First-principles data

| Crystal | Symmetry | Method | Remark | Formation energy [eV per atom] | expt. |
|---|---|---|---|---|---|
| C6H2B2F2Se4 | P-1 | rev-vdW-DF2 | - | -0.32 | - |
| MgIrRuCoC | Pmmm | HSE06 | - | 0.00 | - |
| NaInTiF6 | P312 | PBEsol | - | -2.90 | - |
| copper germanium selenide | Cc | r²SCAN | - | -0.30 | formation enthalpy -173.9 kJ/mol (powder, 298 K, EMF with a solid Cu+ electrolyte) |
| BiAlO3 | P21/m | PBEsol | - | -2.14 | - |
| ZnIn2SnN4 | Pm | PET-OMAD-S (machine-learned potential) | - | -0.01 | - |
| Sr4GeSeCl2 | P2/m | r²SCAN | - | -1.85 | - |
| Hg2PbS3 | P-3m1 | HSE06 | doubtful: it includes the strain energy of another functional's geometry | -0.18 | - |